Cs2NaScCl6 double perovskite: calculated and measured properties

### Lattice constant a
| source | value | notes |
|---|---|---|
| HSE06 | 10.6 Å | calculated |
| measured | 10.488 Å | elpasolite (cubic K2NaAlF6 type), powder X-ray diffraction |
| measured | 10.488 Å | X-ray powder diffraction |